DFT results

According to DFT (PBEsol), Mg3ZnSeTe3 in Cm has an average volume per atom of 30 A^3/atom.
At the AM05 level, ordered LiBa₀.₅Ca₀.₅As in P-3m1, No. 164 shows an average volume per atom of 23 A^3/atom.
At the r2SCAN meta-GGA level, CuOTeY in P4/nmm, No. 129 (5 GPa) shows an average volume per atom of 18 A^3/atom.
In experiments on ZnV2O6 (C2), the volume is 11.07 Å³/atom (diffraction). At the DFT (PBEsol) level, ZnV2O6 in C2 (remark: doubtful: this method may have relaxed the cell to another structure than the given one) shows an average volume per atom of 13 A^3/atom.